Task: estimate the PBEsol result for AuScSe2 (space group P3m1, trigonal) ((11-20)-plane biaxial strain: +2.4%, cell clamped out of plane) (remark: without LO-TO splitting).
Answer: highest optical phonon frequency at Γ 281 1/cm

Q: What does PBEsol give for ordered Ga0.5Al0.5As0.5Sb0.5 (space group Pmm2, orthorhombic) (fixed GaAlPSb cell) (remark: without LO-TO splitting)?
A: The highest optical phonon frequency at Γ is 365 1/cm.

Q: What does PBE give for GaSn (space group I-4m2) (remark: without LO-TO splitting)?
A: The highest optical phonon frequency at Γ is 136 1/cm.

Task: estimate the PET-OMat-S (machine-learned potential) result for NiMo (space group P4/mmm, tetragonal) (remark: without LO-TO splitting).
Answer: highest optical phonon frequency at Γ 232 1/cm

Task: estimate the PBE result for CaAgAs (space group P-62m, hexagonal) (remark: without LO-TO splitting).
Answer: highest optical phonon frequency at Γ 226 1/cm

Q: What does MACE-MPA-0+D3(BJ) (machine-learned potential) give for PtS2 (space group P-3m1, trigonal) (remark: doubtful: it relaxed to a cell whose proportions differ from the given one's by over 8%; without LO-TO splitting)?
A: The highest optical phonon frequency at Γ is 325 1/cm.
As measured, PtS2 (P-3m1) has a highest zone-centre phonon of 343 cm⁻¹ (film, Raman).

Task: estimate the r2SCAN result for Ga6P5As (space group P3m1, trigonal) (applied [0001]–[1-100] shear of +2.25%) (remark: without LO-TO splitting).
Answer: highest optical phonon frequency at Γ 388 1/cm

Q: What does MACE-MPA-0+D3(BJ) (machine-learned potential) give for Sr2InSbO6 (space group P4/mmm, tetragonal) (remark: without LO-TO splitting)?
A: The highest optical phonon frequency at Γ is 733 1/cm.

Task: estimate the PBEsol result for Ba2ZrSnO6 (space group P4/mmm, tetragonal) (remark: without LO-TO splitting).
Answer: highest optical phonon frequency at Γ 751 1/cm

Q: What does PBE+D3(BJ) give for ordered AlAs0.5Sb0.5 (space group R3m, rhombohedral) ((0001)-plane biaxial strain: +1.5%, cell clamped out of plane) (remark: without LO-TO splitting)?
A: The highest optical phonon frequency at Γ is 352 1/cm.

Q: What does r2SCAN give for ordered InP0.5As0.5 (space group P3m1, trigonal) (remark: without LO-TO splitting)?
A: The highest optical phonon frequency at Γ is 328 1/cm.

Q: What does PET-OMAD-S (machine-learned potential) give for ordered Cd0.2Zn0.8S (space group R3m, rhombohedral) (remark: without LO-TO splitting)?
A: The highest optical phonon frequency at Γ is 348 1/cm.